* tantalum titanium carbide TaTiC₂ in P4/mmm, tetragonal, (110) surface plane, slab thickness = 4.4 Å: DFT (PBE) vacuum work function 3.54 eV
* tantalum niobium chromium nitride TaNb₂Cr₃N₆ in P31m, trigonal: optB86b-vdW (remark: doubtful: it includes the strain energy of another functional's geometry) formation energy -0.67 eV per atom
* ordered Ta₀.₅Nb₀.₅C (110) surface in P4/mmm, tetragonal, slab thickness = 4.4 Å: RPBE electronic density of states near the Fermi level (within about 0.2 eV) 0.318 states/eV per atom
* ordered Al₀.₇₅Ga₀.₂₅Te₀.₅Se₀.₂₅S₀.₂₅, sheet: DFT-LDA (remark: doubtful) VBM depth below vacuum 5.25 eV
* Sn₄Si₄C₅Ge₃ in Pm, monoclinic: DFT-LDA (remark: doubtful: it includes the strain energy of another functional's geometry) formation energy 0.54 eV per atom
* gold, substitutional copper (CuAu), substituted fraction x = 1/27: DFT (PBEsol) (remark: doubtful) substitutional energy -0.04 eV
* potassium zinc oxide K₂Zn₆O₇ in P4₂/mnm, tetragonal, (110) surface plane, slab thickness = 7.7 Å: PBEsol+D3 theoretical energy band gap 0.00 eV
* WCrSi4 in Cmmm: DFT (PBE) formation energy -0.32 eV per atom
* α-PbO in P4/nmm, sheet, 2 layers: DFT-LDA VBM depth below vacuum 4.59 eV
* tantalum lead sulfide TaPbS₂ in P6₃/mmc, hexagonal, (11-20) surface plane, slab thickness = 8.2 Å: DFT (PBE) vacuum work function 3.92 eV
* pyrite-type CdS₂ (001) surface, slab thickness = 15.7 Å: DFT (PBEsol) (remark: doubtful: the k-points may have missed a band edge, or a crossing of bands) electron affinity (EA) 3.77 eV
* HfZrCN in R3m, rhombohedral: DFT-LDA electronic density of states near the Fermi level (within about 0.4 eV) 0.235 states/eV per atom
* intermetallic Pd₃Fe (100) surface in Pmmn, orthorhombic, slab thickness = 8.9 Å: DFT (PBE) mean nearest-neighbor separation 2.662 angstrom, film thickness (nucleus to nucleus) 6.757 angstrom, minimum atomic pair distance r_min 2.604 angstrom
* MoGeSi (110) surface in I4mm, tetragonal, slab thickness = 11.6 Å: DFT (PBE) γ_surf 1.91 J/m2
* nickel molybdenum phosphide NiMoP₂ in P6₃/mmc, hexagonal, (11-20) surface plane, slab thickness = 5.0 Å: r2SCAN meta-GGA electronic density of states near the Fermi level (within about 0.2 eV) 0.370 states/eV per atom
* Cd₂Hg₂MgZnTe₆ in C2, monoclinic: MACE-MPA-0 (machine-learned potential) Voigt–Reuss–Hill shear modulus 13.76 GPa, VRH Young's modulus 36.60 GPa, maximum zone-centre phonon frequency ω_max of the modelled cell 221.6 cm^-1, alloy formation enthalpy from the Imm2 parent compounds CdHgZnTe₃ and CdHgMgTe₃ 1.243 meV/atom, Voigt-Reuss-Hill Poisson ratio ν_VRH 0.330, longitudinal acoustic velocity (polycrystalline average) 3.056 km s⁻¹
* Ti₃CN₂ in P-3m1, trigonal: DFT (PBEsol) lattice parameter along the a axis 2.995 angstrom, lattice parameter c 7.339 angstrom, mass density 5.347 g/cm³, mean nearest-neighbor separation 2.109 angstrom, minimum atomic pair distance r_min 2.103 angstrom
* titanium niobium silicide Ti₇Nb₃Si₆ in P-62m, hexagonal, scandium-on-titanium substitution (ScTi) (15-fold site), substituted fraction x = 1/14: DFT (PBEsol) substitutional energy -0.06 eV
* ordered BiSbSe₁.₅Te₁.₅, sheet: DFT (PBE) (remark: doubtful) VBM depth below vacuum 5.66 eV
* ordered Ge₀.₅Si₀.₅O₂ (001) surface in P2₁, monoclinic, slab thickness = 7.0 Å: DFT (PBEsol) VBM depth below vacuum 8.07 eV
* rhombohedral GeSe in R3m: HSE06 hybrid DFT theoretical minimum direct band gap 0.674 eV; vs experiment: GeSe (Pnma): smallest direct gap 1.15 eV (single crystal, room-temperature absorption)
* titanium(IV) sulfide in P-3m1, trigonal, sheet, 2 monolayers: vdW-DF2 vacuum work function 6.02 eV
* HfSiC₂ in Cm, monoclinic: PET-MAD-S 1.6 (machine-learned potential) formation energy -0.23 eV per atom
* AlNbN₂Br₂ in Pm, monoclinic, sheet, 1 ML: HSE06@PBE VBM depth below vacuum 6.18 eV
* BaLi₂GeS₄ (100) surface in I-42m, tetragonal, slab thickness = 6.7 Å: r2SCAN meta-GGA electron affinity (EA) 3.25 eV
* MgSc2Ga2 in P4/mbm, (100) surface, 14.5 Å film: r2SCAN meta-GGA vacuum work function 3.60 eV
* ordered Sn₀.₂₅Si₀.₇₅C (11-20) surface in P3m1, trigonal, slab thickness = 8.0 Å: DFT (PBEsol) electron affinity (EA) 4.74 eV
* palladium niobium sulfide PdNb₂S₆ in C2/m, monoclinic, sheet, 2 monolayers: DFT-LDA vacuum work function 5.85 eV
* tantalum sulfide Ta₂S₅ in C2/m, monoclinic: MACE-MPA-0 (machine-learned potential) (remark: doubtful: it includes the strain energy of another functional's geometry) formation energy -0.79 eV per atom
* manganese palladium germanide MnPdGe in P-62m, hexagonal, molybdenum-on-manganese substitution (MoMn), substituted fraction x = 1/9: DFT (PBEsol) electronic density of states near the Fermi level (within about 0.4 eV) 0.462 states/eV per atom, spin polarization near the Fermi level -28.34 %, net magnetic moment of the simulation cell (spin only) 28.41 μB, maximum atom-resolved spin moment 3.529 μB
* beta-trisilicon tetranitride (0001) surface, slab thickness = 7.3 Å: SevenNet-0 (machine-learned potential) γ_surf 2.65 J/m2; vs experiment: Si3N4 (phase not stated): mean surface energy 1.8 J/m² (clean powder)
* 2H-tungsten telluride, sheet, 4 monolayers: DFT-LDA cleavage energy 0.36 J/m2